DFT results

1. alpha-gallium mononitride: PBEsol (remark: without LO-TO splitting) highest optical phonon frequency at Γ 680 cm⁻¹; vs lab value: highest zone-centre phonon 692 cm⁻¹ (300 K, inelastic x-ray scattering)
2. L12 ScPt3 [Pm-3m], uniaxially strained by +1.5% along [001]: PET-MAD-S 1.6 (machine-learned potential) (remark: without LO-TO splitting) highest optical phonon frequency at Γ 210 cm⁻¹
3. zinc-blende ZnSe [F-43m]: PET-OMAD-S (machine-learned potential) (remark: without LO-TO splitting) highest optical phonon frequency at Γ 208 cm⁻¹; vs lab value: highest zone-centre phonon 205 cm⁻¹ (zinc blende, powder, 300 K, Raman scattering)
4. BaCu2Se2 [I4/mmm], -1% biaxial strain in the (001) plane: PBEsol (remark: without LO-TO splitting) highest optical phonon frequency at Γ 186 cm⁻¹
5. SrCd2Ge2 [I4/mmm]: PET-OMAD-S (machine-learned potential) (remark: without LO-TO splitting) highest optical phonon frequency at Γ 216 cm⁻¹
6. α′-Ag3In, (001) plane strained biaxially by -0.5%: r2SCAN (remark: without LO-TO splitting) highest optical phonon frequency at Γ 147 cm⁻¹
7. InAl2As2Sb [I-4m2]: PET-OMAD-S+D3(BJ) (machine-learned potential) (remark: without LO-TO splitting) highest optical phonon frequency at Γ 356 cm⁻¹
8. ScAlN2 [R-3m], +3.38% shear strain between [0001] and [11-20]: PBEsol (remark: without LO-TO splitting) highest optical phonon frequency at Γ 686 cm⁻¹
9. TaAg3 [Pm-3m]: r2SCAN (remark: without LO-TO splitting) highest optical phonon frequency at Γ 134 cm⁻¹
10. TiAl [I41/amd]: PET-OMAD-S (machine-learned potential) (remark: without LO-TO splitting) highest optical phonon frequency at Γ 340 cm⁻¹
11. Heusler HfPd2Al, 8 GPa: PBEsol (remark: without LO-TO splitting) highest optical phonon frequency at Γ 264 cm⁻¹
12. rock-salt LaP [Fm-3m], at 8 GPa: MACE-MPA-0 (machine-learned potential) (remark: without LO-TO splitting) highest optical phonon frequency at Γ 214 cm⁻¹
13. zinc-blende cadmium(II) selenide [F-43m], (111) plane strained biaxially by +1.6%: PBEsol (remark: without LO-TO splitting) highest optical phonon frequency at Γ 164 cm⁻¹; vs lab value: unstrained CdSe (zincblende, F-43m): zone-centre TO phonon 169 cm⁻¹ (300 K)
14. Cr3Ge [Pm-3n]: PBEsol (remark: without LO-TO splitting) highest optical phonon frequency at Γ 331 cm⁻¹
15. hcp zinc metal, 12 GPa: r2SCAN (remark: without LO-TO splitting) highest optical phonon frequency at Γ 192 cm⁻¹; vs lab value: Zn (hcp, P63/mmc) at ambient pressure: highest zone-centre phonon 4.57 THz (80 K, Γ3+ mode)
16. WAlN2 [P3m1]: PBEsol (remark: without LO-TO splitting) highest optical phonon frequency at Γ 769 cm⁻¹
17. rock-salt lanthanum monosulphide [Fm-3m], (001) plane strained biaxially by -2.4%: PBEsol (remark: without LO-TO splitting) highest optical phonon frequency at Γ 303 cm⁻¹
18. MgBe2N2 [P-3m1]: PBEsol (remark: without LO-TO splitting) highest optical phonon frequency at Γ 795 cm⁻¹
19. TiRhAl2 [P4/mmm]: PW91 (remark: without LO-TO splitting) highest optical phonon frequency at Γ 369 cm⁻¹
20. Ta3AlC [Pm-3m]: PET-OMAD-S (machine-learned potential) (remark: without LO-TO splitting) highest optical phonon frequency at Γ 756 cm⁻¹
21. 2H-carborundum [P6_3mc], wurtzite-type initial configuration: PBEsol (remark: without LO-TO splitting) highest optical phonon frequency at Γ 826 cm⁻¹; vs lab value: SiC (3-layer polytype, F-43m): highest zone-centre phonon 795 cm⁻¹ (Raman)
22. collapsed tetragonal calcium iron arsenide: PET-OMAD-S (machine-learned potential) (remark: without LO-TO splitting) highest optical phonon frequency at Γ 329 cm⁻¹
23. ZrNCl [R-3m]: PBE+D3(BJ) (remark: without LO-TO splitting) highest optical phonon frequency at Γ 608 cm⁻¹; vs lab value: highest zone-centre phonon 601 cm⁻¹ (Raman scattering)
24. InAlSb2 [P-4m2]: PET-OMAD-S (machine-learned potential) (remark: without LO-TO splitting) highest optical phonon frequency at Γ 303 cm⁻¹
25. Cu2RhPt [P4mm]: PET-MAD-S 1.6 (machine-learned potential) (remark: without LO-TO splitting) highest optical phonon frequency at Γ 245 cm⁻¹
26. hcp elemental magnesium [P6_3/mmc]: LDA (remark: without LO-TO splitting) highest optical phonon frequency at Γ 259 cm⁻¹; vs lab value: highest zone-centre phonon 7.23 THz (hcp, 290 K, Γ3+ mode, from force-constant fit to measured phonon data)
27. Cd2ZnTe3 [I-4m2]: PBEsol (remark: without LO-TO splitting) highest optical phonon frequency at Γ 173 cm⁻¹
28. antifluorite dilithium oxide: PBE (remark: without LO-TO splitting) highest optical phonon frequency at Γ 519 cm⁻¹; vs lab value: highest zone-centre phonon 520 cm⁻¹ (antifluorite, powder, Raman spectroscopy)
29. layered α-lithium aluminium oxide: PBEsol (remark: without LO-TO splitting) highest optical phonon frequency at Γ 714 cm⁻¹
30. antifluorite dimagnesium germanide: PBE (remark: without LO-TO splitting) highest optical phonon frequency at Γ 249 cm⁻¹
31. AlB2-type titanium diboride [P6/mmm]: PBEsol (remark: without LO-TO splitting) highest optical phonon frequency at Γ 902 cm⁻¹
32. ilmenite-type MgGeO3 [R-3], at 8 GPa: PBEsol (remark: without LO-TO splitting) highest optical phonon frequency at Γ 725 cm⁻¹; vs lab value: MgGeO3 (R-3) at ambient pressure: highest zone-centre phonon 719 cm⁻¹ (powder, 293 K, Raman spectroscopy)